Computed values

Formula  Space group  Case  Functional  Remark  Result  expt.
c-Hf3N4  -  point defect Br_N, substitution level 1/16  r2SCAN meta-GGA  -  lattice parameter a 7.002 angstrom; ⟨d⟩ from the doped site to its 9 NNs 2.832 angstrom; ΔV/V (per-atom volumes) 13.71 %  -
MnPd2O6  P-31m  sheet, 1 layer  r2SCAN meta-GGA  -  calculated band-gap energy 1.7 eV  -
cobalt nickel boride CoNiB2  No. 6  -  GGA-PBEsol  -  electronic DOS in a window of about ±0.4 eV centered on the Fermi energy 0.475 states/eV per atom; E_mix (ref. NiB and CoB, both Cmcm) 5.491 meV/atom  -
Al3GaP2As2(11-20) surface  No. 156  3.9 Å thin film  DFT-LDA  doubtful: it includes the strain energy of another functional's geometry  specific surface energy 0.8 J m-2  -
hexagonal diamond Si  -  point defect W_Si, substitution level 1/36  HSE06 hybrid DFT  -  calculated widest gap in the density of states around E_F 0.989 eV; calculated HOMO-LUMO energy gap ΔE_HL 0.989 eV; net μ_spin per cell 2 μ_B; largest local spin magnetic moment μ_spin 1.387 μ_B  undoped Si (4-layer polytype, P63/mmc): band gap = 1.2 eV (optical transmission)
calcium lanthanum selenide Ca2LaSe3  No. 164  point defect S_Se (next to 3 Ca and 3 La), substitution level 1/12  AM05  -  electronic DOS in a window of about ±0.4 eV centered on the Fermi energy 0.292 states/eV per atom  -
lithium oxide LiO  No. 12  -  r2SCANh  -  calculated band-gap energy 4.3 eV  LiO (P63/mmc): optical gap = 3.0 eV (powder, 295 K, UV/Vis diffuse reflectance)
KRb2OCl(100) surface  No. 63  4.1 Å thin film  HSE03  -  electron affinity (EA) 0.9 eV  -
Cu2ZnGa2Se5  Cm  -  r2SCAN meta-GGA  -  atomic volume 22 Å3/atom  -
PtNi14Cu intermetallic  No. 38  point defect V_Ni× (site 5 of 7), 48-atom cell, μ_i = μ_i(pure element)  GGA-PBEsol  -  defect formation energy 1.7 eV  -
platinum tin sulfide PtSnS  No. 29  (100) facet, 6.1 Å thin film  SevenNet-0 (machine-learned potential)  -  specific surface energy 0.4 J m-2  -
MgYCu2 intermetallic  No. 225  (110) facet, 11.6 Å thin film  r2SCAN meta-GGA  -  avg. NN distance r_NN 2.765 angstrom; film thickness t from the outermost nuclear positions 9.591 angstrom; minimum interatomic distance 2.717 angstrom  -
Ta3Ir5 intermetallic  No. 65  point defect V_Ta× (next to 10 Ir and 2 Ta), 32-atom supercell  HSE06 hybrid DFT  -  electronic DOS in a window of about ±0.4 eV centered on the Fermi energy 0.417 states/eV per atom  -
Sr2Au4AgGa3  C222  -  HSE06 hybrid DFT  -  electronic DOS in a window of about ±0.4 eV centered on the Fermi energy 0.367 states/eV per atom  -
Cu3PS4  No. 215  -  SOGGA11  -  calculated band-gap energy 0.0 eV  -
hafnium titanium silicide HfTiSi2  No. 5  -  GGA-PBEsol  -  electronic DOS in a window of about ±0.4 eV centered on the Fermi energy 0.385 states/eV per atom; polycrystalline shear modulus in the Voigt-Reuss-Hill approximation 97.17 GPa; E_VRH 241.6 GPa; E_mix (ref. TiSi and HfSi, both Cmcm) 25.75 meV/atom; Poisson's ratio from the Hill-averaged bulk and shear moduli 0.243; polycrystalline longitudinal sound velocity 6.181 km s⁻¹  -
indium gallium aluminum nitride In4GaAlN6  No. 146  point defect C_N (next to 4 In), substitution level 1/12  HSE06 hybrid DFT  doubtful: a hybrid seldom loses a moment, so this one has probably kept a false state from its start  calculated widest gap in the density of states around E_F 0.967 eV; calculated HOMO-LUMO energy gap ΔE_HL 0.000 eV; net μ_spin per cell 0.000 μ_B; largest local spin magnetic moment μ_spin 0.000 μ_B  -
Ag4In intermetallic  No. 166  -  GGA-PBEsol  -  atomic volume 18 Å3/atom  -
calcium platinum rhodium germanide Ca3Pt2Rh2Ge4  No. 71  point defect Pt_Rh×, 33-atom cell, μ_i = μ_i(pure element)  GGA-PBEsol  -  defect formation energy 0.0 eV  -
potassium strontium ruthenium oxide KSr2RuO5  No. 71  (010) facet, 6.1 Å thin film  r2SCAN meta-GGA  not the ground state  net spin moment 0.3 μB per atom  -
indium aluminum selenide InAlSe2  No. 9  (010) facet, 8.7 Å thin film  DFT-LDA  -  electron affinity (EA) 3.5 eV  -
tantalum niobium boride Ta3NbB4  No. 221  -  GGA-PBEsol  -  electronic DOS in a window of about ±0.4 eV centered on the Fermi energy 0.205 states/eV per atom; polycrystalline shear modulus in the Voigt-Reuss-Hill approximation 172.3 GPa; E_VRH 424.7 GPa; E_mix (ref. TaB and NbB, both Fm-3m) -1.325 meV/atom; Poisson's ratio from the Hill-averaged bulk and shear moduli 0.232; polycrystalline longitudinal sound velocity 6.458 km s⁻¹  -
Al6N2P3As  No. 8  point defect P_N× (site 2 of 2), 36-atom cell, μ_i = μ_i(pure element)  DFT-LDA  doubtful: it includes the strain energy of another functional's geometry  defect formation energy 1.8 eV  -
Zr3TaCr8 intermetallic  No. 8  point defect Mo_Zr (next to 12 Cr, 3 Ta and 1 Zr), substitution level 1/9  GGA-PBEsol  -  ΔE_sub 0.5 eV  -